Computed values

Crystal  Space group  Case  Functional  Remark  Result  experiment
Sc₈HfP₆  R3̄, no. 148  1.5 GPa  r2SCAN+D3(BJ)-ATM  -  volume 20 Å³ per atom  -
LuZrN₂  P4/mmm, no. 123  -  GGA-PBEsol  -  bulk modulus 230 GPa  -
TiS₃  P2₁/m, no. 11  applied [010]–[001] shear of +3%  HSE06+D3  -  computed Eg 1.0 eV  unstrained TiS3 (P21/m): optical gap 1.0 eV (rounded literature value)
MgCdHg₂Se₄  P1̄, no. 2  under biaxial strain of -1.2% in the (010) plane  r²SCAN  -  me* 0.32 m0  -
rutile MgF₂  P4₂/mnm, no. 136  -  PBEsol+D3  without LO-TO splitting  maximum zone-center phonon frequency (no LO-TO splitting) 519 1/cm  highest zone-centre phonon 511.2 cm⁻¹ (rutile, single crystal, 300 K, Raman spectroscopy)
Rb₂Pt₃S₄  Fmmm, no. 69  under biaxial strain of -3% in the (001) plane  GGA-PBEsol  -  largest Rb–ligand distance in the first coordination shell 4.621 angstrom; lattice strain Δd/d0 of the (001) planes 3.372 %  -
Fr2AsOF5  I4mm  at 3 GPa  HSE  -  volume 20 Å³ per atom  -
TaNb6  I4/mmm  -  mBEEF  -  DOS within ~0.2 eV of EF 1.534 states/eV per atom  -
demicheleite-(Br) (BiSBr)  Pnma, no. 62  under biaxial strain of +3.6% in the (010) plane  PET-MAD-S 1.6+D3(BJ) (machine-learned potential)  -  E_strained − E_unstrained 8.020 meV/atom; average in-plane stress (tensile positive) 1.151 GPa  -
Cs₃Cl₂Br  P6̄m2, no. 187  ε_[0001] = +1.6%, uniaxial  GGA-PBEsol  -  a-axis lattice constant 4.761 angstrom; unit-cell edge length c 13.06 angstrom; ρ_calc 3.558 g/cm^3; mean nearest-neighbour (NN) spacing 3.488 angstrom; distance from bromine to the closest atom in its first coordination shell 3.575 angstrom; largest Br–ligand distance in the first coordination shell 3.575 angstrom  -
Ti₄WC₄N  R3̄m, no. 166  -  GGA-PBEsol  -  DOS within ~0.2 eV of EF 0.337 states/eV per atom  -
Sc₃Ga₂Al₂N₇  R3m, no. 160  -  r²SCAN  -  volume 10 Å³ per atom  -